Benchmark for EuGe2-type CaSi2 (P-3m1)

### Lattice constant c
| source | value | notes |
|---|---|---|
| PBEsol | 4.827 Å | calculated |
| r2SCAN | 4.934 Å | calculated |
| PBE | 4.933 Å | calculated |
| expt. | 5.2 Å | diffraction |

### Lattice constant a
| source | value | notes |
|---|---|---|
| PBEsol | 3.87 Å | calculated |
| r2SCAN | 3.88 Å | calculated |
| PBE | 3.891 Å | calculated |
| expt. | 3.85 Å | diffraction |

### Volume
| source | value | notes |
|---|---|---|
| PBEsol | 20.85 Å³/atom | calculated |
| vdW-DF | 22.49 Å³/atom | calculated |
| r2SCAN | 21.41 Å³/atom | calculated |
| PBE | 21.57 Å³/atom | calculated |
| PET-OMat-S (machine-learned potential) | 21.42 Å³/atom | calculated |
| LDA | 20.15 Å³/atom | calculated |
| vdW-DF-C09 | 21.16 Å³/atom | calculated |
| r2SCAN-L | 21.21 Å³/atom | calculated |
| SevenNet-0 (machine-learned potential) | 21.72 Å³/atom | calculated |
| revPBE | 21.94 Å³/atom | calculated |
| RPBE | 22.33 Å³/atom | calculated |
| TPSS | 21.46 Å³/atom | calculated |
| WC | 21.06 Å³/atom | calculated |
| vdW-DF-cx | 20.98 Å³/atom | calculated |
| expt. | 22.25 Å³/atom | diffraction |